First-principles data

Task: estimate the DFT (LDA) result for tetragonal Ag2CdGeS4 (space group I-42m, No. 121).
Answer: average volume per atom 22 A^3/atom

Task: estimate the LAK result for hexagonal Hf6PtAl2 (space group P-62m, No. 189) (at a pressure of 8 GPa).
Answer: average volume per atom 20 A^3/atom

Task: estimate the rMS-RPBEl result for NiAs-type SnCu (space group P63/mmc).
Answer: average volume per atom 19 A^3/atom
Experimentally, it has a volume of 19.33 Å³/atom (diffraction).

Q: What does MS-PBEl give for trigonal NaSrAlF6 (space group P312, No. 149)?
A: The average volume per atom is 15 A^3/atom.
When NaSrAlF6 (Pna21) is measured, the volume is 12.72 Å³/atom (diffraction).

Q: What does DFT-PBEsol give for hexagonal SrZnOTe (space group P6_3mc, No. 186) ((10-10) biaxial strain, ε = +0.75%)?
A: The average volume per atom is 23 A^3/atom.

Q: What does DFT-r2SCAN give for tetragonal Sc2GaSi2 (space group P4/mbm, No. 127)?
A: The average volume per atom is 17 A^3/atom.

Q: What does WC give for Zr3Zn (space group Pm-3m)?
A: The average volume per atom is 20 A^3/atom.

Q: What does DFT-HSE06 give for AuSn2Sb (space group C2/m)?
A: The average volume per atom is 26 A^3/atom.